DFT results

Q: What does LDA give for Ga3Al3N2P4 (Cm)?
A: The calculated band gap E_g is 0.00 eV.

Task: estimate the PBEsol result for B2 NiMn (Pm-3m).
Answer: volume per atom 11.9 Å³ per atom
When it is measured, the volume is 13.23 Å³/atom (diffraction).

Q: What does rev-vdW-DF2 give for a sheet of SnS2?
A: The electron affinity is 5.61 eV.

Task: estimate the PBE+U result for EuPt4Ga4 (P63/mmc).
Answer: maximum atom-resolved spin moment 6.700 μB

Q: What does PBE+U give for LiCoF4 (P21/c) (AFM, alternating (001) planes)?
A: The maximum atom-resolved spin moment is 3.184 μB.
When LiCoF4 (P21/c) is measured, the ordered moment is 3.62 μB (for Co, at 2 K, by neutron diffraction, on a powder).

Q: What does PBE0@PBE give for a 2D slab of PtTe2 (uniaxial strain of +0.75% parallel to the shortest primitive vector)?
A: The ionization potential (IP) is 5.36 eV.

Q: What does PBEsol give for rhombohedral perovskite CsGeI3 (under biaxial strain of +1% in the (11-20) plane) (remark: doubtful)?
A: The mean electronic dielectric constant ε_∞ is 7.590 and the directionally averaged long-wavelength refractive index is 2.755.

Q: What does MACE-MPA-0 (machine-learned potential) give for Mo3Fe3Sn2 (Amm2) (-1.2% uniaxial strain parallel to [001])?
A: The strain energy is 0.519 meV atom⁻¹ and the σ (uniaxial, tension positive) is -0.886 GPa.